DFT (PBEsol) predicts that ordered Cd<sub>0.25</sub>Hg<sub>0.75</sub>S<sub>0.25</sub>Se<sub>0.25</sub>Te<sub>0.5</sub> (Cm, no. 8) has a volume of 31 Å³ per atom.

r2SCAN meta-GGA predicts that B2 Fe2 In1 (Cmmm, no. 65) (remark: not the ground state) has a volume of 10 Å³ per atom.

PET-MAD-S 1.6+D3(BJ) (machine-learned potential) predicts that wurtzite cadmium telluride (P6<sub>3</sub>mc, no. 186) has a volume of 35 Å³ per atom. Experiment gives CdTe (F-43m) a volume of 34.01 Å³/atom (diffraction).

HSE06 hybrid DFT predicts that Ca2 La1 Ni1 Sr1 (P4/mmm, no. 123) (-1.5% biaxial strain in the (100) plane) has a volume of 36 Å³ per atom.

r2SCAN meta-GGA gives Ga2 Sc3 Zn1 (P4/mmm, no. 123) a volume of 19 Å³ per atom.

HISS gives N5 Ta4 V1 (P-6m2, no. 187) a volume of 10 Å³ per atom.

r²SCAN+rVV10 gives ordered Ti<sub>0.5</sub>Zr<sub>0.5</sub>Se<sub>0.5</sub>Te<sub>1.5</sub> (P3m1, no. 156) a volume of 28 Å³ per atom.

HSE06 hybrid DFT predicts that Ca1 Pt3 Si1 (I4mm, no. 107) has a volume of 18 Å³ per atom.